Simulation summary

At the HSE06 ΔSCF on r2SCAN geometries level, an O atom (neighbours Ga at 1.80 Å (which has 4 O), Ga at 1.92 Å (5 O), In at 2.11 Å (5 O); 3.92 Å from the defect) at interstitial H (charge -1; as H on metal; nearest metals In at 1.8 Å, Zn at 2.1 Å, In at 2.6 Å, Zn at 2.8 Å and In at 3.0 Å) in a-InGaZnO (In:Ga:Zn = 4:1:1) (remark: not checked against measurements; a learned potential made the glass; usually not the lowest form at this charge; without the cell's charged background, about 0.2 eV higher per unit of positive charge) shows a core-level O 1s binding-energy shift (relative to its element's mean in the defect-free film) of 0.04 eV. According to PBEsol, S migration by the vacancy mechanism in monoclinic ZrO2 (space group P21/c) (path: the lowest for long-range travel within one plane, on O's site, paired with a vacancy of O, charge +2) (remark: a rival form or path lies close; not checked against measurements) has a lowest principal value of the saddle's elastic dipole less the ground state's orientation average (positive if it expands the crystal) of -1.8 eV, a middle principal value of the saddle's elastic dipole less the ground state's orientation average (positive if it expands the crystal) of 3.7 eV and a highest principal value of the saddle's elastic dipole less the ground state's orientation average (positive if it expands the crystal) of 11.4 eV. At the r2SCAN level, the F interstitial at the coincidence interface between tetragonal WSi2(110) and Ta-terminated TaN(0001) (WC structure) (one solute atom per 0.71 nm², matched at 4:9 surface cells, rotated by 0.2°, TaN strained by 3.1% and 2.3%) (remark: this method missed its lab check; an idealized interface, with no sites tried inside the TaN; the host has moments that may be an artifact; the conductor would break within itself first) shows a Rice-Wang change in the work of separation per solute atom (negative if embrittling) (solute on the WSi2 fracture surface) of -2.54 eV and a change in the work of separation per area (solute on the WSi2 fracture surface) of -0.57 J/m². At the CCSD(T)//ωB97X-D3(BJ) level, the gas-phase ion-pair formation e⁻ + Ta(O)Me3 → TaMe3⁺ + O⁻ + e⁻ (remark: not checked against measurements) shows a thermochemical threshold energy at 0 K of 13.61 eV. At the r2SCAN+rVV10//rev-vdW-DF2 level, a (102)-oriented surface of iridium monosilicide (space group Pnma) (outer planes as cut: Si/Ir/Ir/Si at depths of 0.0/0.6/1.1/1.7 Å, axes: 5.6 × 3.3 × 6.3 Å) (remark: not checked against measurements) shows a work function of 4.97 eV. In the lab, IrSi (Pnma) shows a work function of 5.08 eV (photoemission in UHV). According to r2SCAN, an O atom (bonded to 2 In and 1 Ga; 3.34 Å from the defect) at an O vacancy holding one H (charge -1; as H on metal; the missing O was bonded to 3 In and 1 Ga; nearest metals Ga at 1.5 Å, Zn at 1.9 Å, Ga at 2.2 Å, Zn at 3.2 Å and Ga at 3.3 Å) in InGaZnO4 in the amorphous phase (remark: not checked against measurements; a learned potential made the glass; metals trap two of the electrons, and in HSE06 such forms are almost never as stable as charge +1; without the cell's charged background, about 0.2 eV higher per unit of positive charge; with the core hole its sign may differ) has an initial-state O 1s binding-energy shift (relative to its element's mean in the defect-free film) of -0.01 eV and an initial-state O 1s binding-energy shift (relative to the same atom without the defect) of -0.18 eV. According to PBEsol, Cu cluster with 3 atoms on W(110) (unreacted with the surface) (remark: the same calculation in r2SCAN+rVV10 missed its lab check) has an energy of the heaped or upright form less the flat-lying form of 1.68 eV. At the harmonic transition-state theory on optB88-vdW//rev-vdW-DF2 level, CH2NH(ads) → CHNH(ads) + H(ads) on Si-terminated Mo3Si(110) (remark: the same calculation in rev-vdW-DF2 missed its lab check on barriers) shows a log10 of the forward rate constant in s⁻¹ (200 °C) of 5.7, a log10 of the forward rate constant in s⁻¹ (300 °C) of 7.0, a log10 of the forward rate constant in s⁻¹ (400 °C) of 8.0, a log10 of the backward rate constant in s⁻¹ (300 °C, per site at unit coverages) of 10.7 and a log10 of the reaction probability per collision from the gas (300 °C) of 0.0.